Crystal  Space group  Case  Method  Remark  Result  experimental value
C49 hafnium disilicide  Cmcm  (001) face, 3.7 Å thick  PW91  doubtful: it includes the strain energy of another functional's geometry  E_surf 1.6 J m-2  -
copper indium telluride  I-42d  -  DFT-PBEsol  -  a-axis length 6.179 Å; unit cell dimension c 12.39 Å; theoretical density 6.089 g/cc; average nearest-neighbour interatomic distance 2.618 Å; average distance from Cu to its 4 nearest neighbors 2.552 Å  a = 6.196, c = 12.416 Å (powder XRD), density 6.1 g/cm³ (chalcopyrite)
In3Se2S  Cm  -  PET-OMat-S+D3(BJ) (machine-learned potential)  -  frequency of the lowest Γ-point optical mode (negative values denote imaginary frequencies) 35.03 cm⁻¹  -
Sc2InAl2N5  R-3m  neutral N monovacancy (next to 3 Al and 3 Sc), supercell size: 40 atoms  DFT-PBEsol  -  avg. 1NN radial relaxation around the defect (+ outward, − inward) 0.066 Å; largest displacement of a host atom 0.081 Å  -
Au2BrCl  I-4m2  -  PBE+D3(BJ)  -  volume per atom 26 A^3/atom  -
Suzuki-type Li6MgCl8  Fm-3m  neutral Cl vacancy (5-fold site), 30-atom cell, from the pure elements  DFT (r2SCAN)  doubtful: it includes the strain energy of another functional's geometry  defect formation energy 4.9 eV  -
niobium metal  Im-3m  (110) face, 11.7 Å thick  AM05  -  calculated bandgap 0.0 eV  bulk Nb (Im-3m): band gap 0 eV (a metal, no gap)
ScInN2  P4/mmm  (110) face, 9.1 Å thick  DFT-PBEsol  -  E_surf 1.0 J m-2  -
HT-lithium cobaltate  -  Pb-for-Co substitution, sublattice concentration 1/7  DFT-PBEsol  -  a-axis length 2.906 Å; unit cell dimension c 14.04 Å; mean dopant–neighbour distance over the 6 closest atoms 2.165 Å; ΔV/V (per-atom volumes) 8.445 %  -
alpha-TiO  C2/m  (010) surface, 8.2 Å film  DFT (r2SCAN)  -  DOS within ~0.2 eV of EF 0.353 states/eV per atom  -
CdZn3O4  P3m1  (11-20) surface, 4.9 Å film  DFT-PBEsol  -  average nearest-neighbour interatomic distance 1.920 Å; film thickness measured between the outermost atomic centers 3.690 Å; minimum distance between any two atoms 1.853 Å  -
tetragonal tin(II) fluoride  -  (101) face, 8.6 Å thick  MS2  -  electron affinity 2.5 eV  -
Hg2SSe  P63mc  -  DFT-PBE  doubtful  elastic stiffness coefficient c44 11.90 GPa; νH 0.366; polycrystalline longitudinal elastic wave velocity vl 2.959 km/s; vt (polycrystal) 1.360 km/s; ΘD (elastic) 148.7 K  -
molybdite (molybdic oxide)  -  -  HSE06@PBE  -  calculated Eg (direct) 4.265 eV  MoO3 (orthorhombic alpha-MoO3, Pnma): smallest direct gap 3.2 eV (nanostructure, diffuse reflectance spectroscopy)
alpha-aluminium hydride  -  -  PET-MAD-S 1.6 (machine-learned potential)  -  volume per atom 9 A^3/atom  AlH3 (Pnnm): volume 9.52 Å³/atom (293 K, diffraction)
AgCuIn4  I422  (100) surface, 6.8 Å film  DFT-PBEsol  -  E_surf 0.6 J m-2  -
CsCl-type IrAl  -  Si-for-Al substitution, sublattice concentration 1/16  DFT-PBEsol  -  substitution energy E_sub 1.3 eV  -
L12 Fe3Pt  Pm-3m  (111) face, 8.5 Å thick  LDA (VWN)  doubtful: it includes the strain energy of another functional's geometry  E_surf 2.5 J m-2  -
GaVC2  R3m  (11-20) surface, 6.6 Å film  DFT-PBEsol  -  average nearest-neighbour interatomic distance 1.875 Å; film thickness measured between the outermost atomic centers 5.109 Å; minimum distance between any two atoms 1.779 Å  -
Al2NP  R-3m  -  DFT-PBE  -  calculated bandgap 0.0 eV  -
In3GaO6  R32  -  MACE-MPA-0 (machine-learned potential)  -  volume per atom 12 A^3/atom  -
SnGeSTe  R3m  (11-20) face, 6.2 Å thick  DFT-PBEsol  -  E_surf 0.4 J m-2  -
TiSnS4  P2/m  free-standing 2D crystal, 2L  PBE+D3(BJ)  -  average nearest-neighbour interatomic distance 2.464 Å; separation of the outermost nuclei along the surface normal 8.588 Å; mean spacing of neighbouring layers 5.663 Å  -
BiSbSe3  R3m  -  PBE+D3(BJ)  -  bulk modulus 40 GPa  -
HfZrO4  Cmmm  (010) surface, 13.8 Å film  DFT-PBE  -  VBM depth below vacuum 7.4 eV  -
Nb2W3  Fmmm  neutral W vacancy (8-fold site), 35-atom cell, Nb-rich  r²SCAN+D3(BJ)-ATM  doubtful: it includes the strain energy of another functional's geometry  defect formation energy 4.3 eV  -
GaAlO3  R32  -  DFT-PBEsol  -  formation energy per atom -2.5 eV/atom  -
M'-YTaO4  P2/c  Cl substituting for O (4-fold site), 1 in 16  DFT-PBE  doubtful  highest spin magnetic moment among all atomic sites 0.188 μ_B  -
Ag2In2Se3S  C2  -  SevenNet-0 (machine-learned potential)  -  vt (polycrystal) 1.454 km/s; ΘD (elastic) 160.8 K  -
MgZn  -  (100) film, about 8 Å thick ({11-20} on the underlying hexagonal axes), with In for the outermost Mg  DFT-PBEsol  -  DOS within ~0.2 eV of EF 0.342 states/eV per atom  -
zincblende aluminum arsenide  -  -  GFN1-xTB (tight binding)  -  volume per atom 22 A^3/atom  volume 22.67 Å³/atom (diffraction)
MgZrTiO5  Amm2  -  DFT-PBEsol  -  formation energy per atom -3.2 eV/atom  -